First-principles data

According to SevenNet-l3i5 (machine-learned potential), Rb2MoOCl5 (I4mm, tetragonal) (-1% biaxial strain parallel to (110)) has an energy difference ΔE with respect to the unstrained lattice of 0.313 meV atom⁻¹ and a mean in-plane stress (negative in compression) of -0.175 GPa. According to GGA-PBEsol, LaGaAsBi (C2221, orthorhombic) (at 0.5 GPa) has a calculated energy band gap of 0.00 eV. At the PBEsol+SOC level, CdMnOS (P4/nmm, tetragonal) (remark: not the ground state) shows a mean density of states in a window of roughly ±0.2 eV centred on E_F of 0.304 states/eV per atom, a highest spin magnetic moment among all atomic sites of 4.065 μB and a max. abs. orbital moment on a single atom of 0.011 μB. At the HSE06 level, RbBrCl2 (R-3m, rhombohedral) (-2% biaxial strain parallel to (0001)) shows a strain component in the direction normal to (0001) of 0.814 %. According to r²SCAN, Y2PdMn3In4 (P-4m2) has a net magnetization of 1.23 μ_B/atom. According to SevenNet-l3i5 (machine-learned potential), Cd5Al2 (I4/mmm, tetragonal) (at 2.5 GPa) has a cell volume per atom of 20.8 Å3/atom. At the r²SCAN+SOC level, Ti2Te (P63/mmc, hexagonal) shows a cell volume per atom of 20.2 Å3/atom. At the HSE06 level, CaAg2GeS4 (I-42m, tetragonal) (under uniaxial strain of -1.5% in the [001] direction, other dimensions fixed) shows an average nearest-neighbor distance ⟨d_NN⟩ of 2.393 Å, a shortest S–X distance (X in the first shell) of 2.208 Å and a longest S–X distance (X = first-shell neighbor) of 2.208 Å. According to DD-r²SCANH, C4H5N3O2 (P1, triclinic) (under uniaxial strain of +2% in the [010] direction, other dimensions fixed) has a calculated minimum vertical band gap of 5.126 eV. According to r²SCAN, HfNi5As (P4/mmm) has a density of 10.06 g cm⁻³, an average nearest-neighbor distance ⟨d_NN⟩ of 2.420 Å, a cell parameter a of 3.714 Å, a unit cell dimension c of 6.546 Å and a mean Hf-site bond distance (CN = 12) of 2.623 Å. At the PET-OMat-S (machine-learned potential) level, HfAlPd6 (P4/mmm) shows a bulk elastic modulus of 166 GPa. At the GGA-PBEsol level, CdBi2O6 (P-31m) (at 7.5 GPa) shows a mean density of states in a window of roughly ±0.2 eV centred on E_F of 0.289 states/eV per atom. According to r²SCAN, NiCrF5 (C2/c, monoclinic) (remark: doubtful) has a conduction-band effective mass of 4.15 m_0. At the PET-OMat-S (machine-learned potential) level, LuWO4 (C2/c, monoclinic) (remark: without LO-TO splitting) shows a highest-frequency Γ mode without LO–TO splitting of 767 cm^-1. According to PET-OMat-S (machine-learned potential), AgAl3Bi2Se2 (P-4m2) has a bulk elastic modulus of 43 GPa. At the GGA-PBEsol level, Mn2Ni2Au (P4/mbm, tetragonal) shows a net magnetization of 1.51 μ_B/atom. At the rSCAN level, SrMgPd4Sn2 (R-3m, rhombohedral) (remark: doubtful: it includes the strain energy of another functional's geometry) shows a heat of formation of -0.68 eV per atom. According to r²SCAN, WMn2Zn (P4/mmm, tetragonal) (remark: doubtful) has a C44 of 92.82 GPa, a Poisson's ratio (Voigt–Reuss–Hill average) of 0.241, a polycrystalline longitudinal elastic wave velocity v_l of 4.518 km/s, a polycrystalline shear wave velocity of 2.637 km/s and a Debye temperature from elastic wave velocities of 358.7 K. According to PET-OMAD-S (machine-learned potential), Mg3Y4Sn (R-3m, rhombohedral) (uniaxial [11-20] strain of -2.4%) has an energy difference ΔE with respect to the unstrained lattice of 2.150 meV atom⁻¹ and a uniaxial stress σ (positive in tension) of -1.067 GPa. At the GAM level, LaMoN3 (P21/m, monoclinic) (-1% biaxial strain parallel to (001)) shows a cell volume per atom of 17.1 Å3/atom. At the r²SCAN level, SrLaZn2Si2 (P-3m1, trigonal) (+0.75% biaxial strain parallel to (0001)) shows a mean density of states in a window of roughly ±0.2 eV centred on E_F of 0.371 states/eV per atom, an energy difference ΔE with respect to the unstrained lattice of 1.277 meV atom⁻¹ and a mean in-plane stress (negative in compression) of 1.222 GPa. At the HSE06 level, Cs2H2Te (C2/c, monoclinic) (remark: doubtful) shows a harmonic mean of the directional hole effective masses of 2.326 m_0. According to PET-OMat-S (machine-learned potential), MnFe3Co (I4mm) has a heat of formation of 0.00 eV per atom. According to LDA, an atomically thin sheet of MoReS4 has a mean density of states in a window of roughly ±0.2 eV centred on E_F of 0.480 states/eV per atom. At the B3PW91 level, PbSnSb2O8 (C2/m, monoclinic) shows a calculated energy band gap of 2.91 eV. According to LDA, GaBr2 (C2/m) (at 1.5 GPa) has a cell volume per atom of 27.2 Å3/atom. According to r²SCAN, Lu2NiO4 (Fmmm, orthorhombic) has a cell volume per atom of 11.4 Å3/atom. According to r²SCAN, BeHgGe2As4 (I-42m, tetragonal) has a calculated energy band gap of 0.00 eV. According to HSE06, C11b niobium disilicide ([100]–[001] shear strain: +4.5%) has a calculated energy band gap of 0.00 eV. In the lab, unstrained NbSi2 (P6222) shows a band gap of 0 eV (a metal, no gap). According to r²SCAN, Ca2PtRhSi2 (P21/m, monoclinic) (-0.75% biaxial strain parallel to (001)) has a longest Pt–X distance (X = first-shell neighbor) of 3.156 Å and a strain component in the direction normal to (001) of 0.531 %. At the SG4 level, Pt4Ag3Sn (I4/mmm) (-2.4% biaxial strain in the (110) plane) shows an energy difference ΔE with respect to the unstrained lattice of 15.47 meV atom⁻¹ and a mean in-plane stress (negative in compression) of -6.327 GPa. According to HSE06, TaCr2AlC2 (P63/mmc, hexagonal) has a heat of formation of -0.26 eV per atom.